Calculated properties

HfWO<sub>5</sub> in Cm, #8, (100) biaxial strain, ε = +1% by DFT-PBEsol → volume per atom 14.3 A^3/atom
MnPtTe<sub>2</sub> in Pmma, #51, uniaxial [100] strain of +2% by DFT-HSE06 → theoretical bandgap energy 0.00 eV
InGaAl2Sb4 in P3m1, trigonal, ordered, space group P3m1, 40% unlike pairs by DFT-PBEsol → a 4.403 Å, c-axis length 14.49 Å, crystal density 4.951 g/cm3, average nearest-neighbour interatomic distance 2.685 Å
InAl<sub>2</sub>NP<sub>2</sub> in I-4m2, #119 by DFT-PBE → crystal density 3.732 g/cm3, average nearest-neighbour interatomic distance 2.220 Å, a 3.762 Å, c-axis length 15.39 Å, average distance from the P site to its 4 nearest neighbors 2.418 Å
Sn2Ge2SSeTe2 in Pm by DFT-PBEsol → theoretical bandgap energy 0.24 eV
niobium monophosphide (NbP) in I4<sub>1</sub>md, #109, (001) biaxial strain, ε = +0.5% by DFT-r2SCAN (remark: without LO-TO splitting) → highest phonon wavenumber at q = 0 (without LO–TO splitting) 386 1/cm; vs experiment: unstrained NbP (non-centrosymmetric body-centred tetragonal (NbAs type), I41md): highest zone-centre phonon 389.2 cm⁻¹ (single crystal, 300 K, polarized micro-Raman)
Pb<sub>3</sub>ZnS<sub>2</sub>Se<sub>2</sub> in I4/mmm, #139 by PET-OMAD-S (machine-learned potential) → softest optical mode frequency at q = 0 (negative if unstable) -93.28 1/cm
CGeSi<sub>14</sub> in P-42m, #111 by DFT-PBE → volume per atom 19.1 A^3/atom
ordered Sn<sub>0.5</sub>Ge<sub>0.5</sub> in P2/c, #13 by DFT-r2SCAN (remark: doubtful) → mean Fermi speed 10.46 10⁵ m/s
ZrPdGeSi in Pm, #6 by PW91 → electronic density of states near the Fermi level (within about 0.2 eV) 0.517 states/eV per atom
FePtPdNi in Pmmm, #47, (010) biaxial strain, ε = +1.2% by DFT-PBE → volume per atom 13.8 A^3/atom
titanium(IV) selenide (TiSe<sub>2</sub>) in P-3m1, #164, lattice parameters set to SnSe<sub>2</sub> values by TPSS (remark: doubtful) → electronic density of states near the Fermi level (within about 0.2 eV) 0.246 states/eV per atom
dinickel boride (Ni<sub>2</sub>B) in I4/mcm, #140, (100) biaxial strain, ε = +2% by DFT-PBE → electronic density of states near the Fermi level (within about 0.2 eV) 0.625 states/eV per atom, strain energy E<sub>s</sub> 8.022 meV/atom
Na2KCrF6 in Fm-3m by DFT-PBEsol → largest local magnetic moment (spin contribution) 2.789 μ_B
HfNbN2 in P4/mmm by RPBE → volume per atom 11.5 A^3/atom
ordered In<sub>0.5</sub>Ga<sub>0.5</sub>As in P3m1, #156 by PET-OMat-S (machine-learned potential) → elastic modulus C<sub>44</sub> 24.72 GPa, ν<sub>VRH</sub> 0.257, empirical-model Hv 4.338 GPa, v<sub>L</sub> (polycrystal) 4.113 km s⁻¹, transverse sound velocity v<sub>t</sub> of the polycrystalline aggregate 2.354 km s⁻¹, Debye temperature (elastic) 260.3 K
RuNiCo<sub>2</sub> in P4/mmm, #123 by DFT-PBEsol → softest optical mode frequency at q = 0 (negative if unstable) 171.1 1/cm
MnFe<sub>2</sub>Sn in P4/mmm, #123 by DFT-PBEsol → enthalpy of formation 0.09 eV/atom
H<sub>4</sub>MnO<sub>2</sub>BrCl in Cm, #8, uniaxial [010] strain of +0.5% by DFT-HSE06 → net spin moment 0.56 μB/atom
KHfPBr2 in P-6m2 by PW91 → elastic modulus C<sub>13</sub> 16.88 GPa, elastic modulus C<sub>33</sub> 71.75 GPa, elastic modulus C<sub>44</sub> 17.37 GPa, ν<sub>VRH</sub> 0.398
ilmenite-type MnNiO<sub>3</sub>, uniaxial [1-100] strain of +1.5% by DFT-PBE (remark: not the ground state) → a 5.010 Å, c-axis length 13.60 Å, crystal density 5.504 g/cm3, average nearest-neighbour interatomic distance 1.938 Å, minimum first-shell distance around Mn 1.917 Å, distance from Mn to its farthest first-shell neighbor 1.956 Å; vs experiment: unstrained MnNiO3 (ilmenite, R-3): a = 4.905 Å (298 K)
CaPbHf<sub>2</sub>O<sub>6</sub> in Amm2, #38, P = 5 GPa by DFT-PBEsol → volume per atom 12.9 A^3/atom
MgZnSi<sub>4</sub>O<sub>10</sub> in Amm2, #38 by DFT-PBE → volume per atom 9.8 A^3/atom
LaScTa2O8 in Cm by DFT-PBEsol (remark: doubtful) → m<sub>e</sub>* 1.53 mₑ
SnGe3 in P-6m2 by PET-OMat-S (machine-learned potential) → enthalpy of formation 0.04 eV/atom
lithium bismuthate (LiBiO<sub>3</sub>) in R-3c, #167 by DFT-r2SCAN → m<sub>e</sub>* 0.59 mₑ
Na<sub>4</sub>Au<sub>3</sub> in Cmmm, #65 by DFT-PBEsol → enthalpy of formation -0.17 eV/atom
SnMgO<sub>2</sub>, sheet by DFT-PBE (remark: doubtful) → E<sub>vac</sub> − E<sub>CBM</sub> 1.26 eV
ZnNiCd<sub>2</sub>F<sub>8</sub> in Immm, #71 by PET-OMat-S (machine-learned potential) → volume per atom 13.9 A^3/atom
TiSTe in P3m1, #156 by rev-vdW-DF2 → electronic density of states near the Fermi level (within about 0.2 eV) 0.508 states/eV per atom
cubic perovskite BiAlO<sub>3</sub> by LAK → volume per atom 10.8 A^3/atom
Sc<sub>2</sub>Ge<sub>2</sub>Te<sub>5</sub> in P-3m1, #164, shear strain of +6.75% between the [1-100] and [0001] directions by DFT (LDA) → theoretical smallest valence-to-conduction band gap at the same k-point 0.776 eV